First-principles data

HSE predicts that Ga3AlP2As2 (Fmm2) has a cell parameter a of 7.870 Å, a b lattice parameter of 7.872 Å, a cell length c of 11.14 Å, a volumetric mass density of 4.311 g/cm^3, a mean nearest-neighbour distance of 2.396 Å and a minimum first-shell distance around P of 2.380 Å.
r²SCAN predicts that hexagonal nickel tin antimonide (Ni$_{2}$SnSb) (#187) has a cell parameter a of 3.937 Å, a cell length c of 5.066 Å, a volumetric mass density of 8.739 g/cm^3, a mean nearest-neighbour distance of 2.552 Å, a minimum first-shell distance around Sb of 2.595 Å and a longest Sb bond length in the first coordination shell of 2.595 Å.
Experimentally, H4FeO2Cl2 (C2/m) has a = 7.352, b = 8.561, c = 3.637 Å (298 K, X-ray powder diffraction, on the paper's own axes) and a density of 2.39 g/cm³ (monoclinic, 298 K). r²SCAN gives H4FeO2Cl2 (C2/m) a cell parameter a of 7.189 Å, a cell length c of 3.584 Å, a volumetric mass density of 2.449 g/cm^3, a mean nearest-neighbour distance of 1.376 Å, a β angle of the conventional unit cell of 97.38 degrees and a minimum first-shell distance around Fe of 2.071 Å.
rVV10 predicts that C6H6Br2N2O (P-1) has a cell parameter a of 7.324 Å, a b lattice parameter of 7.539 Å, a cell length c of 7.732 Å, a volumetric mass density of 2.326 g/cm^3 and a mean nearest-neighbour distance of 1.283 Å.
r²SCAN predicts that CuAl2-type In$_{2}$Cu has a cell parameter a of 6.613 Å, a cell length c of 5.377 Å, a volumetric mass density of 8.282 g/cm^3 and a mean nearest-neighbour distance of 2.774 Å.
r²SCAN gives monoclinic hafnium zirconium cobalt silicide (HfZrCoSi$_{2}$) (#12) a cell parameter a of 9.843 Å, a b lattice parameter of 3.853 Å, a cell length c of 9.369 Å, a volumetric mass density of 8.190 g/cm^3, a mean nearest-neighbour distance of 2.451 Å and a β angle of the conventional unit cell of 118.5 degrees.
GGA-PBEsol predicts that orthorhombic Ta-Mn-Ir compound TaMnIr$_{2}$ (#47) (-0.75% isotropic strain within the (001) plane) (remark: not the ground state) has a cell parameter a of 3.725 Å, a b lattice parameter of 3.847 Å, a cell length c of 3.925 Å, a volumetric mass density of 18.31 g/cm^3, a mean nearest-neighbour distance of 2.677 Å and a minimum first-shell distance around Mn of 2.677 Å.
r²SCAN predicts that V2NiRu7Si6 (Fmm2) has a cell parameter a of 8.221 Å, a b lattice parameter of 8.230 Å, a cell length c of 11.80 Å, a volumetric mass density of 8.624 g/cm^3, a mean nearest-neighbour distance of 2.434 Å and a minimum first-shell distance around V of 2.480 Å.
r²SCAN gives tetragonal Ni-Au-Zn compound Ni$_{2}$AuZn (#139) a cell parameter a of 3.837 Å, a cell length c of 6.991 Å, a volumetric mass density of 12.25 g/cm^3, a mean nearest-neighbour distance of 2.595 Å, a minimum first-shell distance around Zn of 2.595 Å and a longest Zn bond length in the first coordination shell of 2.713 Å.
r²SCAN predicts that orthorhombic Ca-La-Ir-Zn compound CaLaIrZn (#38) (uniaxial [001] strain of -1.5%) has a cell parameter a of 4.158 Å, a b lattice parameter of 4.190 Å, a cell length c of 11.21 Å, a volumetric mass density of 7.423 g/cm^3, a mean nearest-neighbour distance of 2.827 Å and a minimum first-shell distance around Ca of 3.079 Å.
When unstrained Hf2InC (MAX phase, P63/mmc) is measured, a = 3.3, c = 14.73 Å. When unstrained Hf2InC (P63/mmc) is measured, the density is 11.57 g/cm³ (theoretical density from lattice parameters). r²SCAN predicts that hafnium indium carbide MAX phase (uniaxial [1-100] strain of -1%) has a cell parameter a of 3.287 Å, a cell length c of 14.81 Å, a volumetric mass density of 11.53 g/cm^3, a mean nearest-neighbour distance of 2.470 Å, a minimum first-shell distance around C of 2.250 Å and a longest C bond length in the first coordination shell of 2.263 Å.
r²SCAN predicts that hexagonal zirconium nickel germanide (ZrNi$_{2}$Ge) (#194) (+2.4% isotropic strain within the (0001) plane) has a cell parameter a of 4.126 Å, a cell length c of 7.971 Å, a volumetric mass density of 7.948 g/cm^3, a mean nearest-neighbour distance of 2.522 Å, a minimum first-shell distance around Ni of 2.475 Å and a longest Ni bond length in the first coordination shell of 2.735 Å.
r²SCAN predicts that monoclinic magnesium nickel silicide (Mg$_{2}$Ni$_{2}$Si$_{3}$) (#12) (under 4 GPa) has a cell parameter a of 9.059 Å, a b lattice parameter of 3.739 Å, a cell length c of 6.209 Å, a volumetric mass density of 4.415 g/cm^3, a mean nearest-neighbour distance of 2.355 Å and a minimum first-shell distance around Si of 2.279 Å.
r²SCAN gives hexagonal Ta$_{4}$AuC$_{2}$As (#187) a cell parameter a of 3.260 Å, a cell length c of 12.63 Å, a volumetric mass density of 14.56 g/cm^3 and a mean nearest-neighbour distance of 2.337 Å.
r²SCAN gives Zr2Au4Zn3 (C2/m) a cell parameter a of 8.262 Å, a b lattice parameter of 4.529 Å, a cell length c of 8.559 Å, a volumetric mass density of 12.27 g/cm^3, a mean nearest-neighbour distance of 2.631 Å and a β angle of the conventional unit cell of 99.76 degrees.
r²SCAN predicts that Cr4Al3 (I4/mmm) (+0.8% biaxial strain in the (001) plane) (remark: doubtful) has a cell parameter a of 3.017 Å, a cell length c of 20.85 Å, a volumetric mass density of 5.058 g/cm^3, a mean nearest-neighbour distance of 2.556 Å, a minimum first-shell distance around Al of 2.587 Å and a longest Al bond length in the first coordination shell of 3.186 Å.
GGA-PBEsol predicts that orthorhombic Mn-Pd-Au compound Mn$_{2}$Pd$_{3}$Au$_{3}$ (#47) has a cell parameter a of 3.963 Å, a b lattice parameter of 3.993 Å, a cell length c of 7.718 Å, a volumetric mass density of 13.87 g/cm^3 and a mean nearest-neighbour distance of 2.747 Å.
r²SCAN gives trigonal rubidium silver platinum fluoride (RbAgPtF$_{6}$) (#149) a cell parameter a of 6.025 Å, a volumetric mass density of 4.842 g/cm^3 and a mean nearest-neighbour distance of 2.104 Å.
Experiment gives C52H46O4 (P-1) a = 8.924, b = 9.155, c = 11.963 Å (single crystal, 100 K, single-crystal X-ray diffraction, on the paper's own axes). rVV10 predicts that triclinic C$_{52}$H$_{46}$O$_{4}$ (#2) (under 3 GPa) has a cell parameter a of 8.239 Å, a b lattice parameter of 8.834 Å, a cell length c of 11.33 Å, a volumetric mass density of 1.500 g/cm^3, a mean nearest-neighbour distance of 1.134 Å and a minimum first-shell distance around H of 0.998 Å.
r²SCAN gives orthorhombic Sc-Co-Rh-Sn compound Sc$_{2}$CoRh$_{3}$Sn$_{2}$ (#69) (uniaxial [100] strain of -1.5%) a cell parameter a of 6.889 Å, a b lattice parameter of 8.568 Å, a cell length c of 8.702 Å, a volumetric mass density of 8.988 g/cm^3, a mean nearest-neighbour distance of 2.748 Å and a minimum first-shell distance around Rh of 2.748 Å.
r2SCAN+D3(BJ) predicts that Hf3SSeTe4 (No. 156) has a cell parameter a of 3.869 Å, a cell length c of 19.66 Å, a volumetric mass density of 7.538 g/cm^3, a mean nearest-neighbour distance of 2.755 Å, a minimum first-shell distance around Hf of 2.557 Å and a longest Hf bond length in the first coordination shell of 2.880 Å.
r²SCAN gives TaCo2Al5 (I4/mmm) a cell parameter a of 3.891 Å, a cell length c of 14.22 Å, a volumetric mass density of 6.687 g/cm^3, a mean nearest-neighbour distance of 2.474 Å, a minimum first-shell distance around Ta of 2.752 Å and a longest Ta bond length in the first coordination shell of 2.860 Å.
r²SCAN predicts that tetragonal ordered Mg$_{0.5}$Zn$_{0.5}$Rh$_{2}$Ga (#123) (P4/mmm-ordered, unlike-pair fraction 33%) has a cell parameter a of 4.251 Å, a cell length c of 6.058 Å, a volumetric mass density of 9.718 g/cm^3 and a mean nearest-neighbour distance of 2.592 Å.
GGA-PBEsol gives Mg2MnSe3 (Imm2) (at 2 GPa) a cell parameter a of 4.134 Å, a b lattice parameter of 12.32 Å, a cell length c of 5.793 Å, a volumetric mass density of 3.832 g/cm^3, a mean nearest-neighbour distance of 2.495 Å and a minimum first-shell distance around Mn of 2.470 Å.
HSE06+D3 predicts that trigonal ordered PtS$_{1.6}$Se$_{0.4}$ (#164) (under 0.5 GPa) has a cell parameter a of 3.565 Å, a cell length c of 25.43 Å, a volumetric mass density of 8.244 g/cm^3, a mean nearest-neighbour distance of 2.394 Å, a minimum first-shell distance around Pt of 2.376 Å and a longest Pt bond length in the first coordination shell of 2.467 Å.
GGA-PBEsol gives orthorhombic Mn-Ni-Ga compound MnNi$_{5}$Ga$_{6}$ (#71) (+2% isotropic strain within the (001) plane) (remark: not the ground state) a cell parameter a of 4.080 Å, a b lattice parameter of 6.053 Å, a cell length c of 11.88 Å, a volumetric mass density of 8.682 g/cm^3, a mean nearest-neighbour distance of 2.468 Å and a minimum first-shell distance around Ga of 2.444 Å.
GGA-PBEsol gives tetragonal yttrium rhodium gallium silicide (YRh$_{2}$GaSi) (#129) a cell parameter a of 4.054 Å, a cell length c of 10.13 Å, a volumetric mass density of 7.832 g/cm^3 and a mean nearest-neighbour distance of 2.524 Å.
HSE gives orthorhombic rubidium silver zirconium selenide (Rb$_{2}$Ag$_{2}$ZrSe$_{4}$) (#21) (under 1 GPa) a cell parameter a of 6.228 Å, a b lattice parameter of 13.84 Å, a cell length c of 6.208 Å, a volumetric mass density of 4.926 g/cm^3, a mean nearest-neighbour distance of 2.800 Å and a minimum first-shell distance around Se of 2.537 Å.
rev-vdW-DF2 gives trigonal chromium sulfide chloride (#156) (under 6 GPa) a cell parameter a of 3.335 Å, a cell length c of 5.330 Å, a volumetric mass density of 3.865 g/cm^3, a mean nearest-neighbour distance of 2.337 Å, a minimum first-shell distance around Cr of 2.288 Å and a longest Cr bond length in the first coordination shell of 2.433 Å.
Experiment gives MgTiO3 (R3c) a = 5.077, c = 13.716 Å (LiNbO3-type, quenched from 21 GPa and 1600 °C, measured at ambient pressure, powder X-ray diffraction). Experiment gives MgTiO3 (geikielite, R-3) a density of 3.895 g/cm³. HSE predicts that lithium niobate-type magnesium metatitanate has a cell parameter a of 5.060 Å, a cell length c of 13.70 Å, a volumetric mass density of 3.942 g/cm^3, a mean nearest-neighbour distance of 1.882 Å, a minimum first-shell distance around Mg of 2.046 Å and a longest Mg bond length in the first coordination shell of 2.139 Å.
HSE predicts that orthorhombic ordered Cd$_{0.2}$Zn$_{0.8}$S$_{0.4}$Se$_{0.6}$ (#44) (-1% isotropic strain within the (100) plane) has a cell parameter a of 4.031 Å, a b lattice parameter of 3.975 Å, a cell length c of 28.24 Å, a volumetric mass density of 4.954 g/cm^3, a mean nearest-neighbour distance of 2.418 Å and a minimum first-shell distance around Se of 2.446 Å.
r²SCAN gives tetragonal Al$_{3}$N$_{2}$As (#119) (+0.75% isotropic strain within the (001) plane) a cell parameter a of 3.459 Å, a cell length c of 13.76 Å, a volumetric mass density of 3.710 g/cm^3, a mean nearest-neighbour distance of 2.024 Å, a minimum first-shell distance around As of 2.341 Å and a longest As bond length in the first coordination shell of 2.341 Å.